Calculated properties

r²SCAN run on tetragonal cerium tetraboride (P4/mbm) finished: crystal density = 5.80 g/cm³, energy above the lowest-energy combination of other phases = -82 meV per atom, cohesive energy (E_coh) = 6.41 eV atom⁻¹, density of states at the Fermi energy = 0.56 per eV per atom; vs experimental value: density 5.74 g/cm³ (tetragonal, pycnometry)
an optimally tuned hybrid with spin-orbit coupling run on orthorhombic ZnSn2O5 (Cmcm) finished: calculated energy gap = 3.6 eV
vdW-DF3-opt2 run on rhombohedral HgIn2Se2 (R-3m) finished: calculated energy gap = 0.3 eV
r2SCAN, against HSE06's band edges run on orthorhombic scandium sesquisulfide (Fddd), vanadium-for-Sc substitution finished: defect donor level below the conduction band edge = 1.45 eV, acceptor charge transition level referenced to the VBM = 1.39 eV, distance of the deepest charge transition level from the closer band edge = 0.61 eV
PBEsol run on hexagonal Sr5Bi3(10-12) slab (P63/mcm) finished: surface energy σ = 0.5 J/m²
HSE06 run on Sr5Al6O14 (Cmc21) finished: ΔEf = -3.1 eV atom⁻¹
r²SCAN run on orthorhombic SrAlAs(001) slab (Pnma) (remark: on (001), next to Al and Sr) finished: r2SCAN N2(g) dissociative chemisorption barrier = 0.87 eV, N2 dissociation barrier relative to the adsorbed molecule at the r2SCAN level = 1.21 eV, transition-state (TS) energy for N2 splitting at the r2SCAN level = 0.869 eV
r²SCAN run on tetragonal Zr4Cu3(001) slab (I4/mmm) (remark: on the Zr side of (001), nearest to Zr) finished: H2O dissociation barrier relative to the adsorbed molecule at the r2SCAN level = 0.12 eV, transition-state (TS) energy for H2O splitting at the r2SCAN level = -0.847 eV
r²SCAN run on tetragonal Ag2HgSiS4 (I-42m) finished: ΔEf = -0.4 eV atom⁻¹
r²SCAN run on tetragonal Mn6AlGe (P4/mmm) finished: average energy of a set of vacancies = 1.30 eV
DD-r2SCANH with spin-orbit coupling run on tetragonal TiSn2O4 (P42/mbc) finished: calculated energy gap = 2.2 eV; vs experimental value: optical gap 1.5 eV (roughly, the onset of the photovoltage, at an unstated temperature, by surface photovoltage spectroscopy, on a powder)
r²SCAN run on orthorhombic LaSc15Mo8O48(010) slab (Fmm2) finished: surface energy σ = 0.8 J/m²
r2SCAN+rVV10 run on YCu2Ga3 (P6/mmm), (30-31) surface finished: surface energy σ = 1.4 J/m²
HSE06 run on orthorhombic BaCe2EuO6 (Pmc21) (remark: the magnetic order is undecided) finished: highest magnetic moment on any atom = 6.76 Bohr magnetons, Js = 0.50 T, energy advantage of parallel spin alignment over the best alternative arrangement = 0.0 meV per magnetic atom
r²SCAN run on hexagonal Zr6ZnTe2(10-10) slab (P-62m) finished: E_vac − EF = 3.6 eV
band alignment in G0W0 (on r2SCAN's bands) run on B3 beryllium sulphide(110) slab finished: IP (G0W0) = 7.87 eV, electron affinity from one-shot GW = 3.00 eV, Ev(rutile TiO2) − Ev at the G0W0 level = -0.30 eV, lower of the G0W0 electron and hole injection barriers from rutile TiO2 = -0.30 eV, ΔEc relative to rutile TiO2 (G₀W₀, lowest-energy surface) = 1.79 eV
r2SCAN+rVV10 run on orthorhombic Tm6Cu2Al (Immm) finished: modulus of rigidity = 30 GPa, modulus of elasticity = 79 GPa
r2SCAN+rVV10 run on orthorhombic Ca3PbTe4(201) slab (Cmmm) finished: surface energy σ = 0.4 J/m²
r²SCAN run on orthorhombic Ta3S2 (Aem2) finished: crystal density = 11.00 g/cm³, energy above the lowest-energy combination of other phases = -46 meV per atom, cohesive energy (E_coh) = 6.84 eV atom⁻¹, density of states at the Fermi energy = 0.07 per eV per atom
r²SCAN run on monoclinic Sm3OSF5 (Pm) finished: bulk modulus B0 = 101 GPa
LDA run on Ti3AlN (Cmcm), (130) surface finished: surface energy σ = 2.3 J/m²
r²SCAN run on Sr3Al2O6 (P1) finished: calculated minimum direct energy gap = 4.39 eV; vs experimental value: Sr3Al2O6 (Pa-3): band gap 6.3 eV
r2SCAN+rVV10 run on monoclinic CuIn2AsTe2 (Cc) finished: modulus of rigidity = 23 GPa, modulus of elasticity = 60 GPa
r2SCAN+rVV10, with faces that a learned potential relaxed and DFT didn't run on tetragonal CuGa3As2Te2 (P-4m2) finished: formation energy of a 5 nm nanoparticle from MLIP-relaxed slabs (no DFT relaxation) = -0.235 eV atom⁻¹